DFT results

- YCu2BiO2Se2 (space group Cmm2), Cmm2 order: hybrid DFT (HSE06) theoretical band gap 2.04 eV
- monoclinic Y2Bi4O9 (space group No. 12): DFT (r2SCAN) mean distance from the Y site to its 8 nearest neighbours 2.408 Å
- trigonal Sr5PbSe6 (space group No. 162): MS2 hole mass (harmonic mean over directions) 0.604 m_e
- hexagonal ordered Hg0.5Cd0.5Te (space group No. 186): DFT (r2SCAN) volume 35.3 Å³/atom
- trigonal ordered In0.375Ga0.625Se0.625S0.375 (space group No. 156), +0.75% (0001) biaxial strain: PET-OMat-S+D3(BJ) (machine-learned potential) volume 25.4 Å³/atom
- rhombohedral Sc6CSb (space group No. 148), fixed Ti6CSb cell: r2SCAN+SOC density of states within about 0.2 eV of the Fermi level 0.835 states/eV per atom
- orthorhombic RuAgCo (space group No. 25): PET-OMat-S (machine-learned potential) energy of formation 0.42 eV/atom
- tetragonal Hf4FeIr3 (space group No. 139): DFT (r2SCAN) (remark: doubtful) energy of formation -0.81 eV/atom
- rhombohedral AgIn2Cl7 (space group No. 166): DFT (r2SCAN) (remark: doubtful) hole mass (harmonic mean over directions) 2.802 m_e
- orthorhombic MnSnSb2O8 (space group No. 65): r2SCAN+rVV10 (remark: not the ground state) density of states within about 0.4 eV of the Fermi level 0.157 states/eV per atom, spin polarisation near the Fermi level 88.82 %, largest spin moment on one atom 4.239 μB
- hexagonal tungsten monocarbide (space group No. 187), uniaxial strain ∥ [11-20]: -1.5%: LAK density of states within about 0.2 eV of the Fermi level 0.113 states/eV per atom
- orthorhombic TiTe5 (space group No. 65): MACE-MPA-0 (machine-learned potential) shear modulus (Hill average) 15.67 GPa, Young's modulus (Hill average) 41.89 GPa, Poisson's ratio (Hill average) 0.336, longitudinal speed of sound in a polycrystal 3.161 km/s, transverse speed of sound in a polycrystal 1.570 km/s, elastic Debye temperature 169.1 K
- cubic lead nickelate (space group No. 221): MACE-MPA-0 (machine-learned potential) shear modulus (Hill average) 61.74 GPa, Young's modulus (Hill average) 160.2 GPa, elastic constant C11 208.3 GPa, elastic constant C12 92.98 GPa, elastic constant C44 64.61 GPa, Poisson's ratio (Hill average) 0.297
- In5AlSb3As3 (space group P3m1): DFT (PBEsol) volume 30.5 Å³/atom
- Al7PAs4Sb2 (space group R3m): PET-MAD-S 1.6 (machine-learned potential) shear modulus (Hill average) 36.51 GPa, Young's modulus (Hill average) 91.91 GPa, elastic constant C11 116.7 GPa, elastic constant C12 39.53 GPa, elastic constant C13 31.88 GPa, elastic constant C33 131.5 GPa
- CdB2Te4 (space group I422), on the lattice of PbB2Te4: DFT (r2SCAN) density of states within about 0.2 eV of the Fermi level 0.106 states/eV per atom
- CsVCl3 (space group P63/mmc), +1.5% biaxial strain in the (0001) plane: hybrid DFT (HSE06) (remark: doubtful: the run may have ended in a false, metastable or unconverged electronic or spin state) net moment 0.50 μB/atom
- LuB2C2 (space group P4/mbm), +4.5% shear strain between [110] and [001]: TPSS density of states within about 0.2 eV of the Fermi level 0.159 states/eV per atom
- monoclinic C2N2O6S2 (space group No. 15), 4.5 GPa: HSE06+D3(BJ) volume 10.9 Å³/atom
- trigonal Rb2TcF6 (space group No. 164): PET-MAD-S 1.6 (machine-learned potential) energy of formation -2.66 eV/atom
- cubic WCo2 (space group No. 227), NM calculation: TM theoretical band gap 0.00 eV
- D022 tantalum trialuminide: mBEEF volume 15.4 Å³/atom; vs experiment: volume = 15.75 Å³/atom (293 K, diffraction)
- orthorhombic Ba3SiBr2 (space group No. 71): DFT (r2SCAN) energy of formation -1.58 eV/atom
- γ-iron disilicide, +1.5% biaxial strain in (111), no Poisson relaxation: hybrid DFT (HSE06) density of states within about 0.2 eV of the Fermi level 0.607 states/eV per atom, mean Fermi velocity 6.675 10⁵ m/s